{"formula": "orthorhombic Ga₃Ni₂Ba", "sg": "Cmcm", "xc": "DFT (r2SCAN)", "mean atomic volume [Å^3/atom]": 17.7}
{"formula": "rhombohedral TiBe₂Sr₂O₆", "sg": "R3̄m", "xc": "DFT (r2SCAN)", "computed minimum direct band gap [eV]": 3.22}
{"formula": "(111) cubic In₃Rh₃Ge₄ surface", "sg": "Im3̄m", "xc": "RPBE", "RPBE ΔE_ads(*C) [eV]": 3.58, "RPBE-calculated adsorption energy E_ads for CH₃ [eV]": 0.91, "DFT-RPBE adsorption energy of atomic carbon minus that of CH₃ [eV]": 2.67}
{"formula": "(310) cubic antiperovskite AuCa₃N surface", "xc": "r²SCAN+rVV10", "surface energy σ [J/m2]": 0.93}
{"formula": "trigonal SnGd₂I₂", "sg": "P3̄m1", "xc": "hybrid DFT (HSE06)", "electronic band gap at the HSE06 level [eV]": 0.22}
{"formula": "tetragonal AlNaC", "sg": "P4/nmm", "xc": "DFT (r2SCAN)", "density ρ [g/cc]": 2.60, "E_compound − E_competing phases [meV/atom]": 186, "atomization energy per atom [eV per atom]": 4.04}
{"formula": "platinum contact to the (110) face of germanium through a spacer of ZnS 3 planes thick", "xc": "DFT-PBEsol", "midgap state density (log10) [per eV and cm²]": 13.18, "separation work [J/m2]": 1.23}
{"formula": "monoclinic ZrHfBr₄Cl₄", "sg": "P2/c", "xc": "r²SCAN+rVV10", "formation enthalpy [eV per atom]": -1.86}
{"formula": "Li3VO4", "sg": "Pnma", "xc": "DFT (r2SCAN)", "mean atomic volume [Å^3/atom]": 10.7, "measured": "Li3VO4 (Pmn21): volume 10.65 Å³/atom (diffraction)"}
{"formula": "BN: monolayer hexagonal BN with 3 C and 1 O added, and 3 B removed, structure 8c8579", "xc": "PBEsol", "total energy change from the initial state [eV]": -2.29}
{"formula": "CaPdF4", "sg": "I4/mcm", "xc": "DFT (r2SCAN)", "density ρ [g/cc]": 4.59, "E_compound − E_competing phases [meV/atom]": 7, "atomization energy per atom [eV per atom]": 4.44, "measured": "density 4.59 g/cm³ (KBrF4 type, pycnometry)"}
{"formula": "K2Ge2O3", "sg": "I213", "xc": "DFT (r2SCAN)", "computed band gap Eg [eV]": 1.98}
{"formula": "cubic inverse perovskite Ca₃SiO", "xc": "DFT (r2SCAN)", "formation enthalpy [eV per atom]": -1.64}
{"formula": "(001) tetragonal Pd₄CaCsAs₄ surface", "sg": "P4/mmm", "case": "same facet, different termination", "xc": "DFT-PBE", "surface energy σ [J/m2]": 0.39}
{"formula": "rhombohedral CuSr", "sg": "R3̄m", "xc": "DFT (r2SCAN)", "density ρ [g/cc]": 4.02, "atomization energy per atom [eV per atom]": 2.92, "total DOS at the Fermi energy [per eV per atom]": 0.516}
{"formula": "Li5NBr2", "sg": "Immm", "xc": "DFT (r2SCAN)", "mean atomic volume [Å^3/atom]": 17.2}
{"formula": "orthorhombic GaCu₄Ir", "sg": "Cmmm", "xc": "DFT-PBE", "density ρ [g/cc]": 11.09, "E_compound − E_competing phases [meV/atom]": 44, "atomization energy per atom [eV per atom]": 4.09, "total DOS at the Fermi energy [per eV per atom]": 0.36}
{"formula": "cubic spinel cadmium indium oxide", "xc": "hybrid DFT (HSE06)", "computed minimum direct band gap [eV]": 2.65}
{"formula": "(110) cubic Sn₂Ca₆ON surface", "sg": "Fm3̄m", "xc": "DFT (r2SCAN)", "work function [eV]": 2.72}
{"formula": "HfO2: polar orthorhombic HfO2 with 1 N added and 3 O removed, in charge state −1, structure 3a6e03", "xc": "PBEsol", "total energy change from the initial state [eV]": -0.55}
{"formula": "monoclinic K₈O₁₀P₂", "sg": "C2/m", "xc": "hybrid DFT (HSE06)", "computed band gap Eg [eV]": 4.01}
{"formula": "tetragonal Ni₆Ac₂La₃Si₆", "sg": "I4/mmm", "case": "treated as non-magnetic", "xc": "r²SCAN+rVV10", "mean atomic volume [Å^3/atom]": 19.5}
{"formula": "Si: silicon with 3 B added and 2 Si removed, in charge state −1, structure d26f19", "xc": "PBEsol", "total energy change from the initial state [eV]": -0.83}
{"formula": "(111) cubic PdRuTi₂ surface", "sg": "Fm3̄m", "xc": "r²SCAN+rVV10", "work function [eV]": 3.91}
{"formula": "orthorhombic CdPd₄Ba", "sg": "Cmmm", "xc": "DFT (r2SCAN)", "mean atomic volume [Å^3/atom]": 20.3}
{"formula": "trigonal Sc₂O₂Se", "sg": "P3̄m1", "xc": "r²SCAN+rVV10", "magnetic moment per atom [μ_B/atom]": 0.00}
{"formula": "trigonal ZnCuLaAs₂", "sg": "P3m1", "xc": "DFT (r2SCAN)", "bulk elastic modulus [GPa]": 80}
{"formula": "NbFeB", "sg": "P-62m", "xc": "DFT (r2SCAN)", "mean atomic volume [Å^3/atom]": 11.1, "measured": "volume 11.22 Å³/atom (diffraction)"}
{"formula": "CaPtBi", "sg": "F-43m", "xc": "r²SCAN+rVV10", "formation enthalpy [eV per atom]": -0.81}
{"formula": "triclinic GaZn₂Se₃I", "sg": "P1", "xc": "hybrid DFT (HSE06)", "computed band gap Eg [eV]": 2.55}
{"formula": "tetragonal BiPd₂Y₅", "sg": "I4/mcm", "xc": "DFT (r2SCAN)", "magnetic moment per atom [μ_B/atom]": 0.00}
{"formula": "(011̄5) rhombohedral MoB₂P₄ surface", "sg": "R3m", "xc": "DFT (r2SCAN)", "remark": "may be polar", "surface energy σ [J/m2]": 1.98}